Task: estimate the GGA-PBE result for In (indium) [C2/m].
Answer: volume 27.6 Å³ per atom
Measurements on In (I4/mmm) find a volume of 25.49 Å³/atom (diffraction).